Simulation summary

r2SCAN+rVV10 gives cubic BeTe₄Zn₃ (P4̄3m, no. 215) a V/N of 26.6 Å³/atom.
r²SCAN gives orthorhombic Fe₂GaNi₅ (Fmmm, no. 69) a V/N of 11.2 Å³/atom.
r²SCAN gives hexagonal N₃TaZn₂ (P6₃mc, no. 186) a V/N of 12.5 Å³/atom.
r2SCAN+rVV10 predicts that cubic IrRuTi₂ (Fm3̄m, no. 225) has a V/N of 14.5 Å³/atom.
r²SCAN gives GdNbO4 (C2/c) a V/N of 12.7 Å³/atom.
r²SCAN predicts that orthorhombic CFe₂NdSi (Cmcm, no. 63) has a V/N of 14.5 Å³/atom.
B3LYP gives cubic ordered Au₂Se₀.₀₆₂₅S₀.₉₃₇₅ (P4̄3m, no. 215) a V/N of 26.5 Å³/atom.
When B6O13Zn4 (I-43m) is measured, the volume is 9.08 Å³/atom (300 K, diffraction). HSE06 predicts that cubic B₆O₁₃Zn₄ (I4̄3m, no. 217) has a V/N of 9.1 Å³/atom.
r2SCAN+U predicts that monoclinic BaCaF₇Fe (P2₁/c, no. 14) has a V/N of 14.3 Å³/atom.
HSEsol predicts that monoclinic Mg₂Ni₃O₈ (C2/m, no. 12) has a V/N of 9.3 Å³/atom.
r²SCAN predicts that Ag7CuCr8Hf8S32 (Fmm2) has a V/N of 20.2 Å³/atom.
optB86b-vdW gives tetragonal AcBiOTe₂ (P4/nmm, no. 129) a V/N of 30.4 Å³/atom.
r²SCAN predicts that orthorhombic Al₂CuTh (Cmcm, no. 63) has a V/N of 19.9 Å³/atom.
In the lab, GeO6SrTe (P312) shows a volume of 13.34 Å³/atom (diffraction). r²SCAN gives trigonal GeO₆SrTe (P312, no. 149) a V/N of 13.5 Å³/atom.
r²SCAN gives cubic MgPt₂Ti (Fm3̄m, no. 225) a V/N of 15.6 Å³/atom.
r²SCAN predicts that trigonal Nb₆RbS₈ (P3̄, no. 147) has a V/N of 18.6 Å³/atom.